Calculated properties

As measured, CuI (F-43m) has an electron mass of 0.3 m_e (quoted handbook value). With r2SCAN+D4, we obtain for CuI [No. 166] an electron effective mass m* of 0.27 m_e.
With LDA, we obtain for Rh₃Np [No. 221] a TDDFT absorption depth at 30.4 nm of 11.0 nm, a TDDFT absorption depth at 58.4 nm of 6.0 nm, a TDDFT reflectance at 30.4 nm of 2.42 % and a TDDFT reflectance at 58.4 nm of 15.2 %.
Experiment gives Sr2TiO4 (I4/mmm) a static permittivity of 50. With r2SCAN, we obtain for Sr2TiO4 [P4/mmm] a static dielectric constant ε_0 of 79.3.
With r2SCAN, we obtain for LuAuSi [P-6m2] an E_form of -0.81 eV atom⁻¹.
With BEEF-vdW, we obtain for NiSc₃C₄ [No. 71] a D_calc of 4.45 g/cm³ and a DOS at the Fermi level of 0.28 per eV per atom.
With r2SCAN, we obtain for pseudowollastonite-type BaGeO₃ an optical dielectric constant of 2.91, a lowest optical phonon frequency at Γ of 64 1/cm and a maximum phonon frequency ω_max at Γ (with NAC) of 869 1/cm.
Calculations on NiYP [No. 109] with r2SCAN yield an atomic volume of 16.8 Å^3/atom.
With PBEsol, we obtain for Be₂CuLi [No. 225] a logarithmically averaged phonon energy ħω_log of 31.8 meV, an intrinsic London penetration depth of 26 nm, a coherence length ξ of the defect-free superconductor of 691 nm, a relative width of the superconducting gap distribution on the Fermi surface of 22 % and a λ × mean-squared phonon energy of 747 meV².
Calculations on Rb2GeF6 [P-3m1] with r2SCAN yield a D_calc of 4.23 g/cm³, an energy relative to the most stable decomposition products of -64 meV/atom and an E_coh of 4.19 eV atom⁻¹.
With DD-r2SCANH with spin-orbit coupling, we obtain for TaCsTeO₆ [No. 149] a computed band-gap energy of 5.56 eV.
With r2SCAN, we obtain for Li2HfN2 [P-3m1] an electron effective mass m* of 0.74 m_e.
With G0W0 with spin-orbit coupling, we obtain for CsAsH₂ [No. 63] a computed band-gap energy of 3.27 eV.
With r2SCAN, we obtain for MgNiO3 [R-3] a net magnetic moment μ of 0.00 μB/atom.
Calculations on NbO2(ClO2) [C2] with r2SCAN+rVV10 yield an E_form of -1.54 eV atom⁻¹.
With r2SCAN+rVV10, we obtain for NbSnO₃F [No. 9] an atomic volume of 14.2 Å^3/atom.
Calculations on Mo₂Ti₃Si₃C [No. 193] with r2SCAN, Reuss's bound at 300 K yield a Reuss bulk modulus K_R at 300 K (r2SCAN) of 195.5 GPa.
Calculations on Th2Au2Cd [P4/mbm] (element: Au) with PBEsol, harmonic yield a minimum PBEsol ω_opt at Γ (< 0 if imaginary) of 52 1/cm, a GGA-PBEsol frequency of the top Gamma-point phonon excluding the LO shift of 139 1/cm, a PBEsol-calculated frequency of the lowest-lying cell-doubling phonon (negative for an unstable mode) of 11 1/cm, a most negative phonon frequency (PBEsol, 0 if no imaginary modes) of 0 1/cm, a highest phonon frequency calculated with PBEsol of 139 1/cm and a PBEsol mean phonon frequency ⟨ω⟩ of 82 1/cm.
With r2SCAN, we obtain for Pb₃Cs₄F₁₀ [No. 7] a static dielectric constant ε_0 of 12.5.
With r2SCAN, we obtain for Mn₂ScB₄ [No. 71] a net magnetic moment μ of 0.00 μB/atom.
With r2SCAN, we obtain for Ni₁₂Zr₂P₇ [No. 174] an E_form of -0.78 eV atom⁻¹.
Calculations on TaSe₂Br₂ [No. 12] with HSE06+D3 yield a computed direct band gap of 1.35 eV, a D_calc of 6.90 g/cm³ and an energy relative to the most stable decomposition products of 35 meV/atom.
Calculations on CuCaSb [No. 194] with r2SCAN+rVV10 yield a D_calc of 5.43 g/cm³, an energy relative to the most stable decomposition products of -58 meV/atom, an E_coh of 3.83 eV atom⁻¹ and a DOS at the Fermi level of 0.03 per eV per atom.
Calculations on Ti₂CF₂ [No. 166] with r2SCAN+rVV10 yield a D_calc of 4.32 g/cm³, an energy relative to the most stable decomposition products of -28 meV/atom, an E_coh of 6.30 eV atom⁻¹ and a DOS at the Fermi level of 0.39 per eV per atom.
Calculations on Hg2Mo4Te3Se5 [Pm] with HSE06 with spin-orbit coupling yield a computed band-gap energy of 1.08 eV.
Calculations on PtW₃ [No. 11] with time-dependent r2SCAN yield a main peak position of the TDDFT energy-loss function of 26.5 eV.
With r2SCAN with independent particles and HSE06's gap, where absorption reaches 1 per μm, we obtain for CdGeS3 [I-42d] (remark: by direct transitions alone, 0.12 eV above the indirect gap) an optical absorption edge taken at α = 1 μm⁻¹ of 3.25 eV.
When Ca2B5O9Cl·H2O (P1) is measured, the volume is 10.24 Å³/atom (297 K, diffraction). Calculations on hilgardite-1A (Ca₂B₅O₉Cl·H₂O) [No. 1] with r2SCAN yield an atomic volume of 10.3 Å^3/atom.
Calculations on GeBr₂ [No. 164] with r2SCAN+rVV10, harmonic yield a r2SCAN wavenumber of the lowest Γ-point optical phonon (negative when imaginary) of 37 1/cm, an ω_max(Γ) (r2SCAN, no LO-TO splitting) of 197 1/cm, a lowest r2SCAN vibrational frequency among modes that double the unit cell (negative for an imaginary mode) of -35 1/cm, a r2SCAN imaginary soft-mode frequency (most negative value, 0 if none) of -47 1/cm and a max. phonon freq. (r2SCAN) of 217 1/cm.
With r2SCAN+rVV10, we obtain for Y₂SiCl₂ [No. 166] an E_form of -1.86 eV atom⁻¹.
Calculations on AlBe₃AgS₅ [No. 157] with r2SCAN yield a D_calc of 3.31 g/cm³, an energy relative to the most stable decomposition products of 34 meV/atom and an E_coh of 4.33 eV atom⁻¹.
Calculations on RhK₂P₂ [No. 63] with r2SCAN+rVV10 yield a D_calc of 3.43 g/cm³, an energy relative to the most stable decomposition products of 265 meV/atom, an E_coh of 3.35 eV atom⁻¹ and a DOS at the Fermi level of 0.43 per eV per atom.
With r2SCAN+rVV10, we obtain for LaRuBr [P-3m1] a D_calc of 6.22 g/cm³, an energy relative to the most stable decomposition products of 81 meV/atom, an E_coh of 5.23 eV atom⁻¹ and a DOS at the Fermi level of 0.63 per eV per atom.